DFT results

With vdW-DF2, we obtain for anti-NiAs-type niobium nitride an average volume per atom of 11.5 Å^3/atom. In experiments on it, the volume is 10.55 Å³/atom (diffraction).
Calculations on NiPt (P4/mmm) (on the lattice of NiFe) with PET-OMat-S (machine-learned potential) yield a polycrystalline shear modulus in the Voigt-Reuss-Hill approximation of 167.2 GPa, a VRH Young's modulus of 452.3 GPa, a stiffness matrix element C11 of 947.6 GPa, a stiffness matrix element C12 of 299.4 GPa, a stiffness matrix element C13 of 407.2 GPa and a stiffness matrix element C33 of 579.0 GPa.
With GW (G0W0@PBE), we obtain for monoclinic In2GaAlN4 (Cm) a calculated smallest direct gap of 1.307 eV.
With PBE+D3(BJ), we obtain for rhombohedral LiInPCl (R3m) (at 4 GPa) a lowest Γ-point phonon frequency excluding acoustic modes (imaginary reported as negative) of 49.13 cm⁻¹.
Calculations on CuBiO2 (Immm) with vdW-DF-C09 yield a calculated smallest direct gap of 0.521 eV.
With DFT (LDA), we obtain for a nanosheet of SnGeBi4Te8 an ionization energy of 5.26 eV.
With DFT-PBE, we obtain for tetragonal CaFeO2 (P4/mmm) (in the CaCuO2 lattice) a Fermi-level density of states of 0.482 states/eV per atom, an average electron speed at the Fermi level of 3.316 10⁵ m/s, a degree of spin polarisation around EF of -68.37 % and a maximum atom-resolved spin moment of 2.689 μ_B.
With DFT-PBEsol, we obtain for orthorhombic MnCuF4 (Cmmm) a N(E) within ~0.2 eV of EF of 0.449 states/eV per atom, a degree of spin polarisation around EF of 100 % and a maximum atom-resolved spin moment of 4.166 μ_B.
With DFT-r2SCAN, we obtain for tetragonal Pt2CuAl (P4/mmm) a N(E) within ~0.2 eV of EF of 0.194 states/eV per atom and an average electron speed at the Fermi level of 6.267 10⁵ m/s.
Calculations on monoclinic Os4Li3Si3 (C2/m) with optB86b-vdW (remark: doubtful: the average over energy may be far from the value at the Fermi level itself, and can even change the other way) yield a N(E) within ~0.2 eV of EF of 0.549 states/eV per atom.
Calculations on rhombohedral SnCSi6 (R3m) with PET-OMat-S (machine-learned potential) yield an average volume per atom of 19.0 Å^3/atom.
With DFT-PBEsol, we obtain for SiSn (P63mc) (-1% uniaxial strain along [1-100]) an average Poisson strain of 0.219 %.